Calculated properties

## magnesium manganese oxide Mg$_{7}$MnO$_{8}$ in P4/mmm, -0.5% uniaxial strain along [110]
HSE06+BSE results
binding energy E$_{b}$ of the lowest-energy direct exciton: 0.853 eV
reflectivity at 589 nm: 7.744 %
n(589 nm): 1.771

## Ti$_{6}$Mo$_{7}$ intermetallic in R$\bar{3}$m
DFT (PBEsol) results
calculated density: 7.485 g cm⁻³
avg. NN distance r$_{NN}$: 2.637 Å
lattice parameter along the a axis: 5.149 Å
lattice constant c: 27.80 Å
average distance from the Mo site to its first coordination shell: 2.787 Å

## ScNbRu intermetallic in Pmmm
DFT (PBEsol) results
mean atomic volume: 17 Å³/atom

## DyRuNi intermetallic in Imma, -1.2% biaxial strain in the (100) plane
DFT (PBEsol) results
mean atomic volume: 16 Å³/atom

## CoNi$_{4}$Al$_{5}$ intermetallic in P3m1
hybrid DFT (HSE06) results
average DOS within approximately ±0.2 eV of the Fermi level: 0.305 states/eV per atom
spin polarisation in the vicinity of the Fermi level: -17.42 %
maximum local spin moment: 1.818 Bohr magnetons

## GdRhGa in P-62m, on the lattice of LaRhGa
DFT (PBEsol) results
avg. NN distance r$_{NN}$: 2.774 Å
mean distance between the gadolinium site and the 15 closest atoms: 3.279 Å

## CoAg$_{2}$CuIn$_{2}$ intermetallic in P3m1
DFT (r2SCAN) results
magnetic moment per atom: 0.3 μB/atom

## cesium sodium tantalum selenide CsNa$_{2}$TaSe$_{4}$ in I$\bar{4}$2m, on the lattice of CsNa2VSe4
DFT (r2SCAN) results
stiffness matrix element C33: 29.91 GPa
stiffness matrix element C44: 4.47 GPa
isotropic Poisson ratio (VRH): 0.369
longitudinal sound velocity v$_{l}$ (polycrystalline): 2.767 km s⁻¹
polycrystalline transverse sound velocity: 1.262 km s⁻¹
Debye temperature from elastic wave velocities: 133.5 K

## uranium oxide U$_{3}$O$_{8}$ in Cmmm, started as Cmmm
MACE-MPA-0 (machine-learned potential) results
mean atomic volume: 16 Å³/atom
lab value: U3O8 (C222): volume 15.08 Å³/atom (diffraction)

## W5MoN6 in P3m1, -2% biaxial strain in the (0001) plane
PBEsol+DMFT results
largest screened d-shell local moment in the paramagnetic phase: 0.142 Bohr magnetons
largest instantaneous d-electron local moment: 1.744 Bohr magnetons
mass enhancement m*/m: 1.022

## TaCo$_{2}$ intermetallic in Fd$\bar{3}$m, +1.5% biaxial strain in the (001) plane
MS0 results
remark: doubtful
E$_{strain}$: 4.804 meV per atom
mean biaxial stress (tension positive): 3.831 GPa

## Na₂UF₈ in I4/mmm, No. 139, (001)-plane biaxial strain: +2.4%
hybrid DFT (HSE06) results
out-of-plane strain normal to (001): -0.952 %

## L10 CoPt in P4/mmm, +4.5% biaxial strain in the (001) plane
DFT (PBEsol) results
out-of-plane strain normal to (001): -5.212 %

## rhenium tungsten molybdenum selenide ReWMo$_{2}$Se$_{8}$ in Imm2
GFN1-xTB (tight binding) results
remark: doubtful: it relaxed to a cell whose proportions differ from the given one's by over 8%
average DOS within approximately ±0.4 eV of the Fermi level: 0.266 states/eV per atom

## SbOBr in P4/nmm
r2SCAN+D3(BJ) results
median optical transition energy: 5.381 eV

## lanthanum gallium tin germanide La$_{4}$GaSnGe$_{4}$ in P4/m
PET-OMat-S (machine-learned potential) results
Hill shear modulus: 25.07 GPa
aggregate Young's modulus Y (VRH): 65.59 GPa
stiffness matrix element C11: 67.08 GPa
stiffness matrix element C12: 42.97 GPa
stiffness matrix element C13: 51.07 GPa
stiffness matrix element C33: 108.2 GPa

## nickel telluride NiTe in I4/m
DFT (r2SCAN) results
average DOS within approximately ±0.2 eV of the Fermi level: 0.644 states/eV per atom
Hill shear modulus: 26.87 GPa
aggregate Young's modulus Y (VRH): 72.66 GPa
stiffness matrix element C11: 94.33 GPa
stiffness matrix element C12: 69.43 GPa
stiffness matrix element C13: 63.41 GPa

## YSc3O6 in R-3
hybrid DFT (HSE06) results
computed lowest direct bandgap: 5.961 eV
median optical transition energy: 10.19 eV

## CaCu$_{3}$PdZn$_{2}$ intermetallic in Fmm2
DFT (r2SCAN) results
mean atomic volume: 15 Å³/atom

## La2AuHgSi2 in P-6m2
hybrid DFT (HSE06) results
computed E$_{gap}$: 0.0 eV

## Ag$_{2}$ZnSiSSe$_{3}$ in Cm, Cm order with 67% unlike pairs
hybrid DFT (HSE06) results
mean atomic volume: 23 Å³/atom

## AlPd$_{3}$ intermetallic in Pm$\bar{3}$m
PBEsol+DMFT results
largest screened d-shell local moment in the paramagnetic phase: 0.041 Bohr magnetons
largest instantaneous d-electron local moment: 0.697 Bohr magnetons
mass enhancement m*/m: 1.071

## strontium tungsten silver oxide Sr$_{2}$WAgO$_{6}$ in C2/m
PET-MAD-S 1.6 (machine-learned potential) results
Hill shear modulus: 35.18 GPa
aggregate Young's modulus Y (VRH): 95.21 GPa
isotropic Poisson ratio (VRH): 0.353
longitudinal sound velocity v$_{l}$ (polycrystalline): 4.768 km s⁻¹
polycrystalline transverse sound velocity: 2.272 km s⁻¹
Debye temperature from elastic wave velocities: 317.9 K

## manganese iron magnesium nitride MnFe$_{2}$MgN in P4/mmm, +2% biaxial strain in the (001) plane
SOGGA results
mean atomic volume: 11 Å³/atom